Pb$_{4}$SnSe$_{3}$Te$_{2}$ (R3m) | PBE | lattice constant a 4.471 Å | lattice parameter c 54.91 Å | theoretical density 7.544 g cm⁻³ | average nearest-neighbor distance 3.119 Å | shortest interatomic distance 3.029 Å
barium zirconium oxide (BaZrO$_{3}$) (I4/mcm), fluorine incorporated on the oxygen sublattice (site 1 of 2), 1 of 18 replaced | PBE | lattice constant a 6.003 Å | lattice parameter c 8.447 Å | ⟨d⟩ from the doped site to its 2 NNs 2.239 Å | atomic volume change ΔΩ/Ω$_{0}$ 0.609 %
magnesium silicon nitride (MgSiN$_{2}$) (P3m1) | PBEsol | lattice constant a 3.084 Å | lattice parameter c 5.272 Å | theoretical density 3.075 g cm⁻³ | average nearest-neighbor distance 1.783 Å | mean nearest-neighbour distance of Si 1.640 Å; vs experiment: MgSiN2 (Pna21): density 3.12 g/cm³ (X-ray density, X-ray powder diffraction)
MnP-type platinum monosilicide | r2SCAN | lattice constant a 5.618 Å | b lattice parameter 3.612 Å | lattice parameter c 5.943 Å | theoretical density 12.29 g cm⁻³ | average nearest-neighbor distance 2.416 Å | shortest interatomic distance 2.416 Å; vs experiment: a = 5.595, b = 3.603, c = 5.932 Å (diffraction, on the paper's own axes), density 12.394 g/cm³ (MnP type, X-ray density)
platinum(IV) fluoride (PtF$_{4}$) (Fdd2) | PBEsol | lattice constant a 9.297 Å | b lattice parameter 9.485 Å | lattice parameter c 5.828 Å | theoretical density 7.007 g cm⁻³ | average nearest-neighbor distance 1.909 Å | shortest interatomic distance 1.869 Å; vs experiment: a = 9.284, b = 9.59, c = 5.712 Å (293 K, diffraction, on the paper's own axes), density 7.08 g/cm³
ordered Hf$_{0.5}$Zr$_{0.5}$S$_{1.5}$Se$_{0.5}$ (P3m1) | PBE+D3(BJ) | lattice constant a 3.650 Å | lattice parameter c 11.62 Å
Ga$_{2}$AlAs$_{3}$ (P1) | PBE | lattice constant a 4.076 Å | b lattice parameter 7.046 Å | lattice parameter c 10.76 Å
W$_{2}$Si$_{3}$C$_{5}$ (R3m) | PBEsol | lattice constant a 3.095 Å | lattice parameter c 40.59 Å
Fe3Al (Fm-3m) | PBE | lattice constant a 5.736 Å; vs experiment: a = 5.812 Å (cubic)
Pb2MoWO8 (I-4) | r2SCAN | lattice constant a 5.476 Å | lattice parameter c 12.03 Å | theoretical density 7.568 g cm⁻³ | average nearest-neighbor distance 1.926 Å | average distance between Pb and its 8 nearest neighbours 2.627 Å; vs experiment: PbMo0.5W0.5O4 (alloy, tungstenian wulfenite (chillagite), I41/a): density 7.5 g/cm³ (single crystal, natural mineral, specific gravity, W:Mo about 1:1)
NbWS3Te (P3m1), under +0.8% of biaxial strain in the (0001) plane (on the ordered crystal's own axes) | rev-vdW-DF2 | lattice constant a 3.338 Å | lattice parameter c 12.53 Å
ordered ZnS$_{0.5}$Se$_{0.5}$ (P$\bar{4}$m2) | PBEsol | lattice constant a 3.891 Å | lattice parameter c 10.98 Å